Calculated properties

magnesium metagermanate ilmenite by DD-RSH-CAM => computed direct gap Eg,dir 7.894 eV; vs experiment: MgGeO3 (Pbca): optical gap 5.68 eV (polycrystal, 295 K, diffuse reflectance)
In7P4As3 (No. 160), R3m atomic arrangement with 43% mixed pairs by revPBE0 => computed direct gap Eg,dir 1.534 eV
C5H12Cl2N4OZn (No. 2), P = 3 GPa by HSE06+D3(BJ) => computed direct gap Eg,dir 5.751 eV
C16H10ZnN4S4 (C2), -1% biaxial strain in the (010) plane by LDA => computed direct gap Eg,dir 2.702 eV
AsS2 (No. 12) by HSE06+D3 => computed direct gap Eg,dir 2.260 eV, mh* (harmonic average over directions) 0.393 m₀
Mo3S4Se2 (No. 156) by HSE06+D3(BJ) => computed direct gap Eg,dir 1.283 eV
NbTl2O3F (No. 107), uniaxial strain ε = -1.5% along [100] by M06-2X => computed direct gap Eg,dir 6.433 eV
CH3Br (No. 14) by rVV10 => computed direct gap Eg,dir 4.122 eV